{"compound": "stannite-type CZTSe", "system": "P = 4 GPa", "method": "GGA-PBEsol", "average volume per atom [Å³/atom]": 21.5, "experimental value": "Cu2ZnSnSe4 (I-42m) at ambient pressure: volume 22.93 Å³/atom (diffraction)"}